Calculated properties

CrSi2-type tantalum digermanide, (11-20) slab, film thickness 6.6 Å by HSE → calculated band gap Eg 0.0 eV; vs experiment: bulk TaGe2 (C40, P6222): band gap 0 eV (a metal, no gap)
MnP-type molybdenum monoarsenide [Pnma] by HSE → Debye temperature from elastic constants 442.0 K
Li6NCl3 [P-3m1] by r²SCAN → electron effective mass 0.48 m₀
LaNiAl4Ge2 [R-3m], (10-10) surface, 4.7 Å film by r²SCAN → mean distance to the closest neighbouring atom 2.502 angstrom, film thickness measured between the outermost atomic centers 4.217 angstrom, shortest interatomic distance d_min 2.285 angstrom
BiCd2Ag3O6 [C2/m], (010) slab, film thickness 10.1 Å by MACE-MPA-0 (machine-learned potential) → surface energy per unit area 0.5 J m⁻²
CaWO4 [I41/a], Fe substituting for W, 25% Fe by LDA+U → cell spin magnetic moment 1.999 μB, maximum local spin moment 1.494 μB
SnCsSbBr6 [P312] by PET-OMAD-S (machine-learned potential) → average volume per atom 42 A^3/atom
TaTlF6 [R-3m], neutral interstitial Ta (Ta_i), 24-atom host supercell by r²SCAN → largest displacement of a host atom 0.794 angstrom
AgPdV [C2/c] by WC → calculated band gap Eg 0.0 eV
chalcopyrite cadmium tin arsenide, W incorporated on the Cd sublattice (WCd), 1 out of 8 by GGA-PBEsol → calculated electronic gap between occupied and empty levels 0.000 eV
WNb5CN5 [Cm], neutral vacancy on the N sublattice (VN) (site 2 of 5), 36-atom host supercell by TASK → D(E) averaged from about 0.4 eV below to about 0.4 eV above EF 0.209 states/eV per atom
Pt5PdZn4 [P4/mmm] by PET-OMat-S (machine-learned potential) → average volume per atom 15 A^3/atom
δ-hafnium mononitride by HISS → calculated band gap Eg 0.0 eV; vs experiment: band gap 0 eV (a metal, no gap)
ZnNi4O5, slab model of the (001) surface, ~7 Å slab cut parallel to the {110} planes of the cubic parent structure by PBEsol+SOC (remark: not the ground state) → electron work function 4.6 eV
Mo3Ti [Cmmm] by r2SCAN+rVV10 (remark: doubtful: the average over energy may be far from the value at the Fermi level itself, and can even change the other way) → D(E) averaged from about 0.4 eV below to about 0.4 eV above EF 0.807 states/eV per atom
ditungsten trioxide [R-3c] by HSE (remark: doubtful: it includes the strain energy of another functional's geometry) → ΔHf -1.5 eV/atom
VTiO4 [P2_1/m], (010) slab, film thickness 7.3 Å by GGA-PBEsol → ionization potential 5.2 eV
Al2Ca4N [I4_1/amd], (110) slab, film thickness 5.1 Å by LDA (remark: doubtful) → electron work function 2.3 eV
Ba3SrPd4Te4 [C2] by r²SCAN → average volume per atom 29 A^3/atom
Al2Fe3 [Fdd2], (100) slab, film thickness 8.6 Å by r²SCAN (remark: doubtful: it includes the strain energy of another functional's geometry) → surface energy per unit area 1.8 J m⁻²
Rh2MgSi [Cmcm], neutral vacancy on the Mg sublattice (VMg), 24-atom host supercell by r²SCAN → mean radial displacement of the defect's first coordination shell (positive outward) -0.020 angstrom, largest displacement of a host atom 0.092 angstrom
AgPt2S3 [P-3m1] by r²SCAN → elastic constant C33 75.73 GPa, elastic constant C44 13.11 GPa, Poisson's ratio (Hill) 0.347, polycrystalline P-wave velocity 3.412 km s⁻¹, speed of sound (shear waves, polycrystal) 1.653 km s⁻¹, Debye temperature from elastic constants 208.2 K
In2SeS [P63mc] by PBEsol+D3(BJ) (remark: doubtful: it includes the strain energy of another functional's geometry) → ΔHf -0.5 eV/atom
Tl3CO3F [P63/m], Si substituting for C, 1 in 4 by r2SCANh → calculated largest energy gap near the Fermi level 3.457 eV, calculated electronic gap between occupied and empty levels 3.457 eV
MgAu5As [P4/mmm] by HSE → D(E) averaged from about 0.4 eV below to about 0.4 eV above EF 0.327 states/eV per atom
Ge3Sb2Se2Te4 [Cm] by rVV10 → D(E) averaged from about 0.4 eV below to about 0.4 eV above EF 0.284 states/eV per atom
GaFe5P [P4/mmm] by GGA-PBEsol → unit cell dimension a 3.626 angstrom, c 6.213 angstrom
Al2NiTi [P3m1], neutral O in an interstitial position (O_i), 36-atom host supercell by r²SCAN → D(E) averaged from about 0.4 eV below to about 0.4 eV above EF 0.613 states/eV per atom
orthorhombic perovskite zinc metagermanate by LDA → calculated largest energy gap near the Fermi level 1.971 eV, calculated electronic gap between occupied and empty levels 1.971 eV
PdPtSi [Pm], As incorporated on the Si sublattice (AsSi) (site 3 of 3), 1 out of 12 by r2SCAN+D3(BJ) (remark: doubtful: it includes the strain energy of another functional's geometry) → energy of substitution 1.5 eV
chalcopyrite silver aluminum disulfide, Re incorporated on the Ag sublattice (ReAg), 1 out of 8 by r²SCAN → unit cell dimension a 5.703 angstrom, c 10.29 angstrom, average bond length at the dopant site (4 nearest neighbors) 2.380 angstrom, ΔV_atom/V_atom -1.460 %
Al2AsSb [Pm] by r²SCAN → calculated largest energy gap near the Fermi level 1.039 eV, calculated electronic gap between occupied and empty levels 1.039 eV